First-principles data

AgBaF$_5$ [P$\bar{1}$, no. 2], (100) surface plane, 8.3-Å-thick slab by vdW-DF2 -> ionization energy 7.2 eV
InGaAsSb [P-4m2], Se substituting for As (next to 4 Ga), 1 in 8 by PET-OMAD-S (machine-learned potential) -> substitution energy -0.3 eV
wolframite-type MgWO4 [P2/c], Y substituting for Mg, 1 in 4 by HSE06 (remark: doubtful: differences from other cells or methods may come from unequal k-meshes, smearings or other settings) -> largest spin moment on one atom 0.425 μB
scandium aluminate perovskite [Pnma, no. 62] by HSE06 -> lattice constant a 5.212 Å, lattice constant b 7.209 Å, lattice constant c 4.923 Å, density 4.306 g/cm³, mean distance to the nearest neighbour 1.923 Å, mean distance from Sc to its 8 nearest neighbours 2.269 Å; vs measured: a = 5.232, b = 7.204, c = 4.937 Å (diffraction, on the paper's own axes), density 4.28 g/cm³ (perovskite)
Ba$_3$BiO$_9$Ru$_2$ [P$\bar{3}$m1, no. 164], B-for-O substitution (BO) (next to 1 Ru), substituted fraction x = 1/18 by r2SCAN -> lattice constant a 5.894 Å, lattice constant c 7.361 Å, mean distance from the doped site to its nearest neighbour 1.766 Å, change in volume per atom 3.157 %
Cr$_2$VW [Fm$\bar{3}$m, no. 225], (110) surface plane, 6.2-Å-thick slab by PBEsol -> work function 4.9 eV
InPd$_3$ [Pm$\bar{3}$m, no. 221], Cr-for-In substitution (CrIn), substituted fraction x = 1/8 by PBEsol (remark: doubtful) -> net spin moment of the cell 1.72 μB
Ba$_2$HfS$_4$ [P2$_1$/m, no. 11], P-for-S substitution (PS) (site 1 of 3), substituted fraction x = 1/16 by TM -> net spin moment of the cell 1 μB, largest spin moment on one atom 0.308 μB